First-principles data

calcite-type indium borate, -1.5% biaxial strain in the (10-10) plane by r2SCAN meta-GGA => c-axis length 15.28 Å, density 5.571 g/cm³, mean nearest-neighbor separation 1.530 Å, distance from oxygen to the closest atom in its first coordination shell 1.374 Å, d_max from O to its first coordination shell 1.377 Å, strain along the (10-10) plane normal 1.268 % [experiment: unstrained InBO3 (calcite type, R-3c): a = 4.823, c = 15.456 Å]
cubic double perovskite Sr2CrWO6 by DFT (PBEsol) (remark: doubtful) => maximum spin magnetic moment on a single atom 2.136 μ_B
SrPbGeO4 in P212121, +2.25% biaxial strain in the (010) plane by PET-MAD-S 1.6 (machine-learned potential) => strain energy 6.868 meV/atom, avg. in-plane stress (+ = tension) 3.014 GPa
Ti2Ag in I4/mmm, at 1.5 GPa by DFT (PBE) (remark: doubtful: the average over energy may be far from the value at the Fermi level itself, and can even change the other way) => density of states within about 0.2 eV of the Fermi energy 0.734 states/eV per atom
Ba3HfZrSnO9 in Amm2 by MACE-MPA-0 (machine-learned potential) => bulk modulus K 145 GPa
CdTiO3 in R3c by DFT (PBEsol) => V/N 11 Å3/atom [experiment: CdTiO3 (Pna21): volume 11.03 Å³/atom (diffraction)]
YPb2PS6 in Fm-3m by PET-MAD-S 1.6 (machine-learned potential) => V/N 22 Å3/atom
In5ScN6 in P31m by PET-OMat-S+D3(BJ) (machine-learned potential) => bulk modulus K 129 GPa
ScGaAl2O6 in R3, R3 order with 75% unlike pairs by DFT (PBEsol) => calculated bandgap 4.7 eV
MoReS4, sheet by DFT-LDA => density of states within about 0.2 eV of the Fermi energy 0.495 states/eV per atom
cubic double perovskite Ba2BiTaO6, +0.75% uniaxial strain along [001] by DFT (PBE) => density 7.705 g/cm³, mean nearest-neighbor separation 2.249 Å, distance from bismuth to the closest atom in its first coordination shell 2.330 Å, d_max from Bi to its first coordination shell 2.357 Å, average Poisson strain -0.153 %
SnMoS4 in Cm, +1.6% uniaxial strain along [010] by DFT-LDA => calculated bandgap 0.0 eV